First-principles data

r²SCAN with the coupling to phonons predicts that beryllium aluminum boride (Be5Al3B4) (space group I-42m) has a Sommerfeld coefficient γ in r2SCAN of 4.47 mJ/(mol K²).
HSE06 hybrid DFT predicts that Rb2PtCl4F2 (space group I4/mmm) has a calculated least direct gap of 3.22 eV.
r2SCAN meta-GGA predicts that rubidium potassium copper silicide (RbKCu4Si2) (space group P-6m2) has an energy of formation of -0.07 eV per atom.
r²SCAN+rVV10 gives LaGa4 intermetallic (space group I4/mmm) a volume of 20.1 Å³ per atom.
r²SCAN+rVV10 gives calcium platinum phosphide (CaPtP2) (space group Cmcm) a net moment of 0.00 μB per atom.
r2SCAN meta-GGA predicts that Ti5Sn3S (space group P63/mcm) has a resistivity at 300 K of 71.8 μΩ cm.
r²SCAN+rVV10 predicts that Sn2I3Br (space group Pmn21) has a volume of 37.1 Å³ per atom.
As measured, K2PdC2 (P-3m1) has a highest zone-centre phonon of 1850 cm⁻¹ (powder, Raman). r2SCAN meta-GGA predicts that potassium palladium carbide (K2PdC2) (space group P-3m1) (remark: without LO-TO splitting) has a top optical phonon of 1868 cm⁻¹.
GGA-PBEsol predicts that NiCuZn (space group Imm2) has a calculated band gap of 0.00 eV.
r2SCAN meta-GGA gives BaCu6As2 (space group P4/mmm) a net moment of 0.00 μB per atom.
r2SCAN meta-GGA gives PON (space group Pmmn) a net moment of 0.00 μB per atom.
the Wannier-Mott model (on r²SCAN's masses and permittivity) gives InAl2AsTe3 (space group Pmm2) a binding energy of the exciton by the Wannier-Mott model of 0.021 eV and a radius of the exciton by the Wannier-Mott model of 41.0 Å.